Computed values

Formula; Symmetry; Theory; Volume [A^3/atom]; experimental value
NpPt5Si; P4/mmm; r²SCAN; 16.8; -
CaCuHoS₃; Cmcm; r²SCAN; 20.4; -
Ac₂BiLiO₆; P2₁/c; r²SCAN; 14.3; -
Br₃La₄S₂; P-3m1; r²SCAN+rVV10; 28.8; -
Br₈In₃Na₃Pb; R-3m; r²SCAN+rVV10; 32.3; -
IrNi₂Rh; Cm; r²SCAN; 12.4; -
Br₄HgIn₂Sn; C2/m; r²SCAN+rVV10; 31.2; -
O₃PbTi; P2₁/m; r²SCAN+rVV10; 13.9; O3PbTi (P4mm): volume 12.67 Å³/atom (158 K, diffraction)